r2SCAN+rVV10 predicts that NaCuZn₂Cl₆ (#15) has a V/N of 23.2 Å³ per atom.
HSE06 predicts that SrLaAgSeS₂ (#63) has a calculated band gap of 2.61 eV.
r²SCAN gives HfTa₃Mn₄ (#123) a real part of the relative permittivity at 633 nm of 20 and an ε2 at 633 nm of 32.
r2SCAN+rVV10 gives KNa2Sn2Br7 (Imm2) a minimum tin–bromine bond distance d_min of 2.81 Å, a minimum sodium–bromine bond distance d_min of 2.92 Å and a minimum potassium–bromine bond distance d_min of 3.50 Å.
Experiment gives BaBiO3 (C2/m) a volume of 16.42 Å³/atom (diffraction). r²SCAN predicts that BaBiO3 (R3) has a V/N of 18.2 Å³ per atom.
r2SCAN+rVV10 gives C₆H₈N₂O₃S (#14) a calculated minimum direct band gap of 3.61 eV.
r²SCAN predicts that Pt₆ZnSn (#123) has an imaginary part of the interband dielectric function at 0.5 eV of 31, an imaginary part of the interband dielectric function at 0.75 eV of 29, an imaginary part of the interband dielectric function at 1 eV of 26, an imaginary part of the interband dielectric function at 1.25 eV of 27, an imaginary part of the interband dielectric function at 1.5 eV of 35 and an imaginary part of the interband dielectric function at 2 eV of 40.
r2SCAN+U predicts that NaCrF₄ (#14) has a mean atomic spin moment of chromium including its induced spin density of 3 μB.